Calculations on wolframite-type NiMoO₄ with MGGAC yield a largest spin moment on one atom of 1.658 μB. Measurements on NiMoO4 (C2/m) find an ordered moment of 1.45 μB (for Ni, 1.5 K, neutron powder diffraction).
With SCAN, we obtain for a neutral As vacancy (site 3 of 4) in Ga7AlP4As4 [R3m] (48-atom cell) (remark: doubtful) a computed widest gap near the Fermi level of 0.370 eV.
Calculations on a vanadium substitutional on molybdenum (site 1 of 2) in Zn₃Mo₂O₉ [P2₁/m] (1 of 4 replaced) with r²SCAN yield a mean distance from the doped site to its 4 nearest neighbours of 1.716 Å and a change in volume per atom of -3.137 %.
With LDA, we obtain for a tellurium substitutional on bismuth in hexagonal K₃Bi [P6₃/mmc] (1 of 6 replaced) (remark: doubtful) a net spin moment of the cell of 0.002 μB and a largest spin moment on one atom of 0.000 μB.
With PBEsol, we obtain for Ba₃RuSb₂O₆ [P3̄m1] a volume of 16.5 Å³ per atom.
With r²SCAN, we obtain for the (001) face of MgZnSi₂O₆ [C2/c] (d_slab = 5.0 Å) an ionization potential of 6.21 eV.
Calculations on MgTi₂C [R3m] with PET-OMAD-S (machine-learned potential) yield an elastic constant C44 of 34.31 GPa and a Poisson's ratio (Hill average) of 0.240.
Calculations on a lead substitutional on tin (site 3 of 6) in Sn₆SiGe₇ [R3m] (dopant: Pb, 5.56%) with r2SCAN+rVV10 yield a computed gap between filled and empty levels of 0.000 eV.
Calculations on the (100) face of ScHfSn [P4/nmm] (d_slab = 8.4 Å) with r²SCAN yield a density of states within about 0.2 eV of the Fermi level of 0.956 states/eV per atom.
With r²SCAN, we obtain for neutral indium on the tantalum site in TaFe₄In [F4̄3m] (relative to the pure elements, supercell of 24 atoms) a formation energy of 0.78 eV.
With HSE06, we obtain for Cs₃Rb₂CuBiSb [R3m] a formation energy of -0.40 eV per atom.
Calculations on CrMnNi₄ [Amm2] with PBEsol (remark: doubtful) yield a net magnetic moment of 0.27 μB per atom.
With HSE06, we obtain for a neutral oxygen self-interstitial in SrSnO₃ [C222₁] (calculated in a cell of 40 atoms) a computed widest gap near the Fermi level of 3.455 eV and a computed gap between filled and empty levels of 3.455 eV. In experiments on undoped SrSnO3 (Pnma), the band gap is 3.93 eV.
Calculations on an arsenic substitutional on nitrogen (site 4 of 8) in YSc₆GaN₈ [Pmm2] (1 of 16 replaced) with DD-r2SCANH yield a computed widest gap near the Fermi level of 0.685 eV and a computed gap between filled and empty levels of 0.685 eV.
With HSE06, we obtain for tetragonal AgInSe₂ a computed widest gap near the Fermi level of 1.052 eV and a computed gap between filled and empty levels of 1.052 eV. As measured, it has a band gap of 1.24 eV (chalcopyrite, direct).
With r²SCAN, we obtain for the (110) face of Ti₃FeN [Cmcm] (d_slab = 5.7 Å) a density of states within about 0.2 eV of the Fermi level of 0.699 states/eV per atom.
With r²SCAN, we obtain for Mg₂RuSn [P6₃/mmc] a volume of 19.3 Å³ per atom.
With r²SCAN, we obtain for the (112̄0) face of La₂Ni₂GeSi [P6̄m2] (d_slab = 8.1 Å) a work function of 3.57 eV.
With r2SCAN+SOC, we obtain for PdZn₅ [Cmmm] a density of states within about 0.2 eV of the Fermi level of 0.233 states/eV per atom.
With PBEsol, we obtain for an iron substitutional on rhodium in Hf₂RuRh [Fm3̄m] (1 of 8 replaced) a substitution energy of 0.95 eV.
With PET-OMAD-S (machine-learned potential), we obtain for Cs2Pb2IBr5 [Cm] a formation energy of -1.37 eV per atom.
Calculations on Ga substituting for Al (site 1 of 2) in Mg2Al3B10 [P6/mmm] (16.7% Ga) with WC yield a density of states within about 0.4 eV of the Fermi level of 0.122 states/eV per atom.
With SevenNet-0 (machine-learned potential), we obtain for CoCu₂ [P2/m] a bulk modulus of 158 GPa.
With HSE12, we obtain for the (112̄0) face of LiYPo₂ [R3̄m] (d_slab = 13.1 Å) (remark: doubtful: it includes the strain energy of another functional's geometry) a surface energy of 0.53 J/m².
Calculations on the (100) face of Cs₂RhF₄Cl₂ [I4/mmm] (d_slab = 3.5 Å) with PBEsol+SOC yield an electron affinity of 5.62 eV.
With BEEF-vdW, we obtain for In₃AlAs₄ [Cm] a computed gap between filled and empty levels of 0.068 eV.
Calculations on a neutral Sn interstitial in Sn3Si4 [C2/m] (42-atom cell) with vdW-DF-cx (remark: doubtful: the cell, or its vacuum, may be too small for this result) yield a density of states within about 0.4 eV of the Fermi level of 0.152 states/eV per atom.
Calculations on a bismuth substitutional on germanium in Ni₂Ge [P6₃/mmc] (1 of 12 replaced) with LDA (remark: doubtful: it includes the strain energy of another functional's geometry) yield a substitution energy of 2.29 eV.
With HSE06, we obtain for HfTiRh₂Si₂ [Pmn2₁] a volume of 14.9 Å³ per atom.
With r2SCAN+rVV10, we obtain for the (100) face of LaNiSiN [P4/nmm] (d_slab = 3.8 Å) a work function of 2.99 eV.
Calculations on Hf6Ta2Si2GeC [C2] with r²SCAN yield a volume of 17.0 Å³ per atom.
With HSE12, we obtain for a neutral O vacancy (site 3 of 3) in HfGe3O8 [C2/m] (36-atom cell) a computed widest gap near the Fermi level of 3.352 eV and a computed gap between filled and empty levels of 3.352 eV.